Formula, Symmetry, observed, Method, Remark, Volume per atom [A^3/atom]
NaScTiPbO6, "R3, #146", -, DFT (LDA), -, 11.5
LaIr2B2N, "I4/mmm, #139", -, DFT (PBEsol), -, 12.6
K4Cu3Ag, "Pmm2, #25", -, DFT (PBEsol), -, 31.6
Mg2ZrGeN4, "Pmn21, #31", -, DFT (LDA), -, 12.6
Sr3CaO4, Cmmm, -, AM05, -, 16.3
Li4TeSeS4, "C2/m, #12", -, optB88-vdW, -, 19.6
MgTiZn, P4/nmm, -, MACE-MPA-0 (machine-learned potential), doubtful: it relaxed to a cell whose proportions differ from the given one's by over 8%, 17.6
Ag2MgSiO4, "I-42m, #121", -, N12, -, 12.6
Mg3HgO4, P3m1, -, SevenNet-l3i5+D3(BJ) (machine-learned potential), -, 13.4
CaAuP, "P63/mmc, #194", volume 20.47 Å³/atom (diffraction), DFT (LDA), -, 19.8
HfPt2Cu, "I4/mmm, #139", -, SevenNet-0 (machine-learned potential), -, 15.9
BaCuSnGe2, "I4mm, #107", -, BEEF-vdW, -, 24.3